Computed values

| compound | space group | system | method | remark | result | expt. |
|---|---|---|---|---|---|---|
| MgCu2 | Fd-3m | - | LAK | - | a-axis lattice constant 7.068 Å | a = 7.05 Å (cubic Laves, MgCu2 type) |
| kamiokite (Mo₃Fe₂O₈) | - | - | r2SCAN+D4 | in its own antiferromagnetic order | magnetic moment 0.00 μB per atom | - |
| rubidium iron molybdate | P3̄m1 | - | vdW-DF-cx | - | local spin moment on Fe 3.76 μ_B | RbFeMo2O8 (P-3): ordered moment 3.9 μB (for Fe) |
| Sn₃Y₅ | P6₃/mcm | - | r²SCAN | - | a-axis lattice constant 8.960 Å; c-axis length 6.599 Å | a = 8.902, c = 6.536 Å (diffraction) |
| β-manganese monosulfide | - | - | SCAN | - | a-axis lattice constant 5.522 Å | a = 5.59 Å (B3) |
| covellite cupric sulfide | - | - | optB86b-vdW | the same as without the splitting, since it is a metal in optB86b-vdW | highest zone-center phonon frequency with LO-TO splitting 431 cm⁻¹ | - |
| Ru2Ge3 | P-4c2 | on the r2SCAN structure | r2SCAN with its own U and V | with U alone | calculated band gap E_g 0.38 eV | band gap 0.34 eV (high-temperature, thermal gap) |
| CsCl-type thallous bromide | - | - | PBEsol | - | a-axis lattice constant 3.914 Å | a = 3.97 Å (CsCl type, 298 K) |
| vanadium metal | Im3̄m | - | vdW-DF3-opt2 | - | local spin moment on V 0.00 μ_B | - |
| rutile ferrous fluoride | - | - | RPBE | - | a-axis lattice constant 4.816 Å; c-axis length 3.405 Å | a = 4.7, c = 3.31 Å (rutile) |
| half-Heusler lithium zinc nitride | - | - | MS2 | - | E_form -0.26 eV atom⁻¹ | formation enthalpy -137 kJ/mol (powder, high-temperature oxide melt drop solution calorimetry) |
| orthorhombic gadolinium ferrite | - | - | r²SCAN | - | c66 115 GPa | - |
| CdCl2-type nickel diiodide | - | - | PBEsol | - | high-frequency dielectric constant ε_∞ 19.8 | - |
| Tl4PbTe3 | I4/mcm | - | r2SCAN+D3 | - | a-axis lattice constant 8.881 Å; c-axis length 13.173 Å | a = 8.841, c = 13.056 Å (tetragonal, X-ray diffraction) |
| bismuth oxide iodate | Pca2₁ | - | HSE06, corrected for spin-orbit coupling | - | calculated band gap E_g 3.50 eV | optical gap 3.17 eV (powder, indirect, hydrothermal 72 h, 52 nm crystallites, diffuse reflectance Tauc plot) |
| Cs₄GeP₄Se₁₂ | Pca2₁ | on the r2SCAN+rVV10 structure | r2SCANh | - | calculated band gap E_g 2.12 eV | Cs4GeP4Se12 (orthorhombic): band gap 2.0 eV |
| Bi₁₂GeO₂₀ | I23 | - | revPBE | - | compression modulus 42 GPa | bulk modulus 63.3 GPa |
| ZnCo2O4 | Fd-3m | on the r2SCAN+U structure | B3LYP | - | calculated band gap E_g 4.10 eV | ZnCo2O4 (Fd-3m): optical gap 2.26 eV (film, optical transmission) |
| BaSn5 | P6/mmm | - | revPBE | - | cell volume per atom 31.7 Å3/atom | - |
| otavite (cadmium(II) carbonate) | - | - | LAK, Reuss's bound, as under hydrostatic pressure | - | compression modulus 103 GPa | bulk modulus 97 GPa |
| CsBi3Se5 | Pnma | on the r2SCAN+rVV10 structure | G₀W₀@PBE | - | calculated smallest direct gap 1.68 eV | - |
| C15 Pt₂Gd | - | - | LAK | - | magnetic moment 2.41 μB per atom | saturation moment per atom 2.26 μB |
| D022 Pd₃Ta | - | - | PBEsol | - | a-axis lattice constant 3.875 Å; c-axis length 7.956 Å | a = 3.88, c = 7.978 Å (diffraction) |
| 1T-platinum(IV) sulfide | P3̄m1 | - | PBE | it relaxed far from the starting structure; the highest of several in any direction | wavenumber of the LO mode at the zone centre 318 cm⁻¹ | - |